First-principles data

DFT (r2SCAN) run on Cu5Co2PtNi6 (space group Cm) finished: heat of formation = 0.06 eV/atom
PET-MAD-S 1.6 (machine-learned potential) run on AgBi2Se3Cl (space group P21/m) finished: heat of formation = -0.52 eV/atom
DFT (PBEsol) run on Fe3GaSi2 (space group P6/mmm) finished: heat of formation = -0.39 eV/atom
DFT (PBEsol) run on Rh14SiGe (space group Fmm2) finished: heat of formation = -0.13 eV/atom
DFT (PBEsol) run on Mg2Cd4S2TeSe3 (space group C2) finished: heat of formation = -0.68 eV/atom
DFT (r2SCAN) run on HfSn2GeO8 (space group Cmmm) finished: heat of formation = -2.28 eV/atom
SevenNet-l3i5 (machine-learned potential) run on TaMoS3Se (space group Pmc21) (remark: doubtful: it includes the strain energy of another functional's geometry) finished: heat of formation = -0.90 eV/atom
DFT (PBEsol) run on CuAg3In4Te8 (space group R3m) finished: heat of formation = -0.17 eV/atom
DFT-LDA run on Zr3CrO (space group Cmcm) (remark: doubtful: it includes the strain energy of another functional's geometry) finished: heat of formation = -1.17 eV/atom
DFT (r2SCAN) run on W4RuIr3 (space group Fmm2) finished: heat of formation = -0.20 eV/atom
optB88-vdW run on IrPdSi2 (space group Pmc21) (remark: doubtful: it includes the strain energy of another functional's geometry) finished: heat of formation = -0.53 eV/atom
DFT (r2SCAN) run on LaYNiCu (space group F-43m) finished: heat of formation = -0.19 eV/atom
DFT-LDA run on Ga6Te2Se3S (space group Cm) (remark: doubtful: it includes the strain energy of another functional's geometry) finished: heat of formation = -0.47 eV/atom
rMS-RPBEl run on TeAsI (space group P21/m), sheet, 1 ML (remark: doubtful: it includes the strain energy of another functional's geometry) finished: heat of formation = -0.12 eV/atom
DFT (PBEsol) run on Ti4Ta3CrN6 (space group C2/m) finished: heat of formation = -1.42 eV/atom
r²SCAN+SOC run on Au3Al3SeS5 (space group Cm) finished: heat of formation = -0.82 eV/atom
hybrid DFT (HSE06) run on Pt8Ge (space group I4/mmm) (remark: doubtful: it includes the strain energy of another functional's geometry) finished: heat of formation = -0.17 eV/atom
hybrid DFT (HSE06) run on W3Al8 (space group C2/m) (remark: doubtful: it includes the strain energy of another functional's geometry) finished: heat of formation = -0.21 eV/atom
PET-OMat-S (machine-learned potential) run on La5RuSn2 (space group Pbam) finished: heat of formation = -0.61 eV/atom
DFT-LDA run on PbF3 (space group Fm-3m) (remark: doubtful: it includes the strain energy of another functional's geometry) finished: heat of formation = -2.22 eV/atom
vdW-DF-cx run on Ge4Se5O3 (space group P1) (remark: doubtful: it includes the strain energy of another functional's geometry) finished: heat of formation = -0.59 eV/atom
DFT (r2SCAN) run on Co3Cu2Al2 (space group R3m) finished: heat of formation = 0.08 eV/atom
DFT (r2SCAN) run on Mg11YCu (space group C2/m) finished: heat of formation = -0.04 eV/atom
DFT-LDA run on CaSiO3 (space group Cmcm) (remark: doubtful: it includes the strain energy of another functional's geometry) finished: heat of formation = -3.25 eV/atom [lab value: CaSiO3 (P-1): formation enthalpy -1635 kJ/mol (298 K, Kubaschewski's thermochemical tables)]
MS1 run on Mn3Fe (space group P63/mmc) (remark: doubtful: it includes the strain energy of another functional's geometry) finished: heat of formation = 0.31 eV/atom
DFT (r2SCAN) run on Mn3PtS8 (space group R-3m), sheet, 1 ML (remark: doubtful: it includes the strain energy of another functional's geometry) finished: heat of formation = -0.70 eV/atom
DFT (r2SCAN) run on Cd3Y3Au2Ag (space group P-62m) finished: heat of formation = -0.65 eV/atom
DFT (PBEsol) run on MgZnSe2 (space group I-42d) finished: heat of formation = -0.93 eV/atom
SevenNet-0 (machine-learned potential) run on SnGe5Si2 (space group I-4) finished: heat of formation = 0.01 eV/atom
r²SCAN+rVV10 run on ZrGeO4 (space group P21/c) (remark: doubtful: it includes the strain energy of another functional's geometry) finished: heat of formation = -2.78 eV/atom
hybrid DFT (HSE06) run on GdAgSi (space group P-62m) (remark: doubtful: it includes the strain energy of another functional's geometry) finished: heat of formation = -0.59 eV/atom
DFT-LDA run on α-V2O5 (space group Pmmn) (remark: doubtful: it includes the strain energy of another functional's geometry) finished: heat of formation = -2.56 eV/atom [lab value: formation enthalpy -1551 kJ/mol (orthorhombic, 298 K)]